crystal	space group	system	method	remark	result	lab value
NaBiSe2	Fd-3m	-	PBE+D3	-	heat of formation -0.77 eV/atom	-
trigonal TaZr₅C₄Si₂	No. 164	-	PET-OMat-S (machine-learned potential)	-	bulk modulus 171 GPa	-
hexagonal MoFeB	No. 189	-	GGA-PBEsol	-	magnetic moment per atom 0.41 μB/atom	-
tetragonal MnFeNi₆	No. 123	-	r²SCAN	-	magnetic moment per atom 1.37 μB/atom	-
monoclinic Bi₂Cr₂Fe₂O₉	No. 14	-	r²SCAN	-	largest local magnetic moment (spin contribution) 3.960 Bohr magnetons	-
4H-germanium	-	biaxial ε_∥ = +3%, (0001) plane	Tersoff (force field)	-	cell volume per atom 23.8 A^3/atom	unstrained Ge (Fd-3m): volume = 22.63 Å³/atom (298 K, diffraction)
trigonal Sc₄InBAs₆	No. 156	-	GGA-PBEsol	-	heat of formation -0.44 eV/atom	-
cubic NiPt	No. 221	-	DFT-LDA	-	heat of formation -0.01 eV/atom	NiPt (P4/mmm): formation enthalpy = -19 kJ/mol (298 K, calorimetry)
orthorhombic strontium iodide	No. 62	-1.5% uniaxial strain parallel to [100]	HSE06@PBE	-	theoretical min. direct gap 4.739 eV	-
Ag3Cu2Cl5	C2/m	-1% biaxial strain in the (010) plane	SevenNet-l3i5 (machine-learned potential)	-	strain energy 0.374 meV per atom; average of the two in-plane principal stresses (tension taken as positive) -0.251 GPa	-
orthorhombic WMoCo₂Al₄	No. 25	biaxial ε_∥ = +1%, (001) plane	PET-OMat-S (machine-learned potential)	not the ground state	strain energy 1.900 meV per atom; average of the two in-plane principal stresses (tension taken as positive) 2.183 GPa	-
GaAl3N4	P3m1	-	MACE-MPA-0 (machine-learned potential)	-	cell volume per atom 10.9 A^3/atom	-